cubic Br1 Cs4 O12 [Im-3, no. 204]
functional: HSE06
theoretical min. direct gap: 1.31 eV

La3AlTiSe7 [P63]
functional: HSE06
theoretical min. direct gap: 1.34 eV

trigonal Ir1 O6 Pu1 Sr1 [P-31c, no. 163]
functional: r²SCAN
theoretical min. direct gap: 0.41 eV

monoclinic Cs2 Np1 Rb3 S6 [C2/m, no. 12]
functional: r²SCAN+rVV10
theoretical min. direct gap: 0.57 eV
theoretical band gap in the presence of spin-orbit coupling: 0.40 eV

trigonal Cd1 Cl6 K1 Nd1 [P-31c, no. 163]
functional: HSE06
remark: 4f levels left out
theoretical min. direct gap: 5.74 eV

monoclinic Ag1 La2 S4 [P21/c, no. 14]
functional: HSE06
theoretical min. direct gap: 2.81 eV
theoretical band gap in the presence of spin-orbit coupling: 2.68 eV

triclinic Cr4 Mg3 O24 P6 [P-1, no. 2]
functional: r²SCAN+U
theoretical min. direct gap: 2.81 eV

orthorhombic B3 O5 Rb1 [P212121, no. 19]
functional: HSE06
theoretical min. direct gap: 7.34 eV
theoretical band gap in the presence of spin-orbit coupling: 7.33 eV

trigonal Fr1 O8 Sb1 V2 [P-3, no. 147]
functional: HSE06
theoretical min. direct gap: 4.58 eV
theoretical band gap in the presence of spin-orbit coupling: 4.42 eV
theoretical direct band gap with SOC: 4.57 eV

orthorhombic Bi1 F1 O6 Ta2 [Imma, no. 74]
functional: HSE06
theoretical min. direct gap: 3.81 eV
theoretical band gap in the presence of spin-orbit coupling: 3.29 eV
theoretical direct band gap with SOC: 3.31 eV

tetragonal Li1 Rb1 S2 Zn1 [I-4m2, no. 119]
functional: HSE06
theoretical min. direct gap: 3.70 eV
theoretical band gap in the presence of spin-orbit coupling: 3.67 eV

InGaSiF6 [P3m1]
functional: HSE06
theoretical min. direct gap: 5.24 eV
theoretical band gap in the presence of spin-orbit coupling: 5.18 eV

orthorhombic Ba1 K4 P2 S8 [Ibam, no. 72]
functional: r²SCAN+rVV10
theoretical min. direct gap: 3.24 eV

orthorhombic Ag1 Al2 Cl5 O1 [Pbca, no. 61]
functional: r²SCAN
theoretical min. direct gap: 3.98 eV

monoclinic Ba3 O4 Pb1 [C2/m, no. 12]
functional: HSE06
theoretical min. direct gap: 3.86 eV
theoretical band gap in the presence of spin-orbit coupling: 3.14 eV
theoretical direct band gap with SOC: 3.46 eV

monoclinic Co2 Ni1 O6 [C2/m, no. 12]
functional: HSE06
theoretical min. direct gap: 2.31 eV

CuSO4 [C2/c]
functional: HSE06
theoretical min. direct gap: 4.27 eV

orthorhombic Ge1 Ru1 S1 [Pmn21, no. 31]
functional: HSE06
theoretical min. direct gap: 1.67 eV
theoretical band gap in the presence of spin-orbit coupling: 1.29 eV

La3MgAlTe7 [P63]
functional: r²SCAN+rVV10
theoretical min. direct gap: 1.89 eV
theoretical band gap in the presence of spin-orbit coupling: 1.46 eV

monoclinic Br2 Hg3 Se2 [C2/m, no. 12]
functional: r²SCAN+rVV10
theoretical min. direct gap: 1.85 eV
theoretical band gap in the presence of spin-orbit coupling: 1.70 eV
lab value: band gap = 2.22 eV (direct)

stibivanite (VSb2O5) [C2/c, no. 15]
functional: HSE06
theoretical min. direct gap: 3.64 eV
theoretical band gap in the presence of spin-orbit coupling: 3.54 eV

Li2O2 [R3m]
functional: HSE06
theoretical min. direct gap: 4.18 eV
theoretical band gap in the presence of spin-orbit coupling: 4.16 eV
lab value: Li2O2 (P63/mmc): optical gap = 3.0 eV (powder, 295 K, UV/Vis diffuse reflectance)

BeAl2SiN4 [I-42m]
functional: HSE06
theoretical min. direct gap: 4.69 eV
theoretical band gap in the presence of spin-orbit coupling: 4.68 eV

orthorhombic P3 Rb4 [Cmcm, no. 63]
functional: HSE06
theoretical min. direct gap: 0.79 eV

TlPb2NpCl8 [Pmmm]
functional: HSE06
theoretical min. direct gap: 3.22 eV

orthorhombic Br5 Cs2 Hg1 Li1 [Cmc21, no. 36]
functional: r²SCAN+rVV10
theoretical min. direct gap: 2.55 eV
theoretical band gap in the presence of spin-orbit coupling: 2.45 eV

orthorhombic Mn1 O9 P3 [P212121, no. 19]
functional: HSE06
theoretical min. direct gap: 3.64 eV

triclinic Au2 F6 Pd1 [P-1, no. 2]
functional: HSE06
theoretical min. direct gap: 1.95 eV
theoretical band gap in the presence of spin-orbit coupling: 1.91 eV
theoretical direct band gap with SOC: 2.01 eV

trigonal Cs1 O8 Pa1 V2 [P-3m1, no. 164]
functional: HSE06
theoretical min. direct gap: 4.80 eV
theoretical band gap in the presence of spin-orbit coupling: 4.69 eV
theoretical direct band gap with SOC: 4.72 eV

orthorhombic Ag1 C4 N3 [Ima2, no. 46]
functional: HSE06
theoretical min. direct gap: 4.71 eV
theoretical band gap in the presence of spin-orbit coupling: 4.66 eV

Rb3Er(PO4)2 [P-3m1]
functional: HSE06
remark: 4f levels left out
theoretical min. direct gap: 6.72 eV

monoclinic Ca2 Li1 Pu1 Te4 [P2/m, no. 10]
functional: HSE06
theoretical min. direct gap: 1.43 eV